{"compound": "ordered Cu3Al0.5Ga0.5", "space_group": "Pmm2, orthorhombic", "system": "at 5 GPa", "method": "DFT-PBEsol", "volume per atom [Å³/atom]": 12}
{"compound": "Pt6ZnSn", "space_group": "P4/mmm, tetragonal", "system": "-1.2% uniaxial strain along [001]", "method": "PET-OMat-S (machine-learned potential)", "volume per atom [Å³/atom]": 16}
{"compound": "Co3Ni2Si10", "space_group": "Immm, orthorhombic", "method": "PET-OMat-S (machine-learned potential)", "volume per atom [Å³/atom]": 13}
{"compound": "CoRu3Si4", "space_group": "Pm, monoclinic", "system": "+1.5% uniaxial strain along [100]", "method": "CHGNet 0.3.0 (machine-learned potential)", "volume per atom [Å³/atom]": 13}
{"compound": "ordered Ga0.5Al0.5", "space_group": "R-3m, rhombohedral", "system": "-1.5% biaxial strain in the (10-10) plane", "method": "MACE-MPA-0 (machine-learned potential)", "volume per atom [Å³/atom]": 17}
{"compound": "zinc-blende HfC", "space_group": "F-43m", "method": "DFT-PBEsol", "volume per atom [Å³/atom]": 16}
{"compound": "ordered Hf0.2Ti0.8N", "space_group": "R-3m, rhombohedral", "system": "+2% biaxial strain in the (0001) plane", "method": "GFN1-xTB (tight binding)", "volume per atom [Å³/atom]": 10}
{"compound": "W", "space_group": "I4/mmm", "observed": "W (Im-3m): volume 15.85 Å³/atom (diffraction)", "method": "PET-OMat-S (machine-learned potential)", "volume per atom [Å³/atom]": 17}
{"compound": "ordered Ge0.625Si0.375", "space_group": "P3m1, trigonal", "system": "-0.5% uniaxial strain along [11-20]", "method": "PET-OMAD-S (machine-learned potential)", "volume per atom [Å³/atom]": 22}
{"compound": "alpha-zirconium", "space_group": "P6_3/mmc, hexagonal", "observed": "volume 23.28 Å³/atom (diffraction)", "method": "CHGNet 0.3.0 (machine-learned potential)", "volume per atom [Å³/atom]": 23}
{"compound": "GeSi2", "space_group": "P-3m1, trigonal", "method": "DFT-PBEsol", "volume per atom [Å³/atom]": 21}
{"compound": "MgZrTa2O8", "space_group": "Cm, monoclinic", "method": "PET-OMAD-S+D3(BJ) (machine-learned potential)", "volume per atom [Å³/atom]": 12}
{"compound": "ScSn2TaO6", "space_group": "Pmm2, orthorhombic", "method": "SevenNet-l3i5 (machine-learned potential)", "volume per atom [Å³/atom]": 14}
{"compound": "ordered Sn0.75Si0.25C", "space_group": "P-43m, cubic", "method": "DFT-PBEsol", "volume per atom [Å³/atom]": 14}
{"compound": "B2 W0.5Mo0.5", "system": "started as CsCl type", "method": "EAM (force field)", "volume per atom [Å³/atom]": 16}
{"compound": "Zr2TiGeO8", "space_group": "Cm, monoclinic", "method": "PET-MAD-S 1.6 (machine-learned potential)", "volume per atom [Å³/atom]": 13}
{"compound": "SnPtTe4", "space_group": "P-3m1", "method": "rVV10", "volume per atom [Å³/atom]": 29}
{"compound": "Hg3S2Te", "space_group": "P3m1, trigonal", "method": "WC", "volume per atom [Å³/atom]": 28}
{"compound": "ordered Ge0.6Si0.4", "space_group": "R3m, rhombohedral", "method": "GFN1-xTB (tight binding)", "volume per atom [Å³/atom]": 23}
{"compound": "Pt2NiCu9", "space_group": "P4/mmm, tetragonal", "system": "-3% biaxial strain in the (110) plane", "method": "EAM (force field)", "volume per atom [Å³/atom]": 11}
{"compound": "ordered Zr0.2Ti0.8N", "space_group": "R-3m, rhombohedral", "system": "+2% uniaxial strain along [0001]", "method": "GFN1-xTB (tight binding)", "volume per atom [Å³/atom]": 9}
{"compound": "ordered NaMg0.5Cd0.5", "space_group": "P6_3/mmc, hexagonal", "system": "+3% uniaxial strain along [1-100]", "method": "MACE-MPA-0 (machine-learned potential)", "volume per atom [Å³/atom]": 29}
{"compound": "ordered Ge0.75Sn0.25", "space_group": "P2/m, monoclinic", "method": "PET-OMat-S (machine-learned potential)", "volume per atom [Å³/atom]": 27}
{"compound": "Au3Ag3Sb2", "space_group": "P-6m2", "method": "PET-OMat-S (machine-learned potential)", "volume per atom [Å³/atom]": 20}